| Crystal | Space group | Case | Method | Remark | Top optical phonon [cm-1] | expt. |
|---|---|---|---|---|---|---|
| PdMoTa2 | P4/mmm | - | EAM (force field) | without LO-TO splitting | 176 | - |
| β-GaS | P63/mmc | +1.2% shear strain between [1-100] and [0001] | HSE06+D3 | without LO-TO splitting | 369 | unstrained GaS (β, P63/mmc): highest zone-centre phonon = 360.7 cm⁻¹ (293 K, A1g, Raman-active modes, Raman scattering) |
| ZnFe2MnN | P4/mmm | under biaxial strain of +2% in the (110) plane | PET-OMat-S (machine-learned potential) | without LO-TO splitting | 590 | - |
| PbTe3 | P4/mmm | - | PBEsol | without LO-TO splitting | 137 | - |
| NbMn4In | F-43m | - | MACE-MPA-0 (machine-learned potential) | without LO-TO splitting | 208 | - |
| Sc2Se3 | Pnma | - | SevenNet-l3i5 (machine-learned potential) | without LO-TO splitting | 265 | - |
| Ga4Se3S5 | P1 | +1.2% biaxial strain in the (001) plane | r2SCAN | without LO-TO splitting | 404 | - |
| Sn2Pb2SSe2Te | Pmm2 | - | PET-MAD-S 1.6 (machine-learned potential) | without LO-TO splitting | 201 | - |
| TiFe2Co2Au | Imm2 | - | r2SCAN | doubtful; without LO-TO splitting | 332 | - |
| Ba2TaSnO6 | P4/mmm | +1.5% uniaxial strain along [110] | r2SCAN | without LO-TO splitting | 643 | - |
| Cu2ZnGeTe4 | I-42m | -4.5% uniaxial strain along [110] | r2SCAN | without LO-TO splitting | 229 | - |
| NbAs | I41md | -1% biaxial strain in the (110) plane | LDA | without LO-TO splitting | 293 | NbAs (I41md): highest zone-centre phonon = 268 cm⁻¹ (at room temperature, by Raman spectroscopy, on a single crystal) |
| B2 NiAl | Pm-3m | +2% uniaxial strain along [110] | EAM (force field) | without LO-TO splitting | 329 | - |
| Zn2BeTe3 | P3m1 | P = 2 GPa | PET-MAD-S 1.6+D3(BJ) (machine-learned potential) | without LO-TO splitting | 482 | - |
| BaAuZnIn | R3m | - | optB88-vdW | without LO-TO splitting | 157 | - |
| Cs2SrMg2S4 | C2/m | -0.8% biaxial strain in the (001) plane | HSE06 | without LO-TO splitting | 393 | - |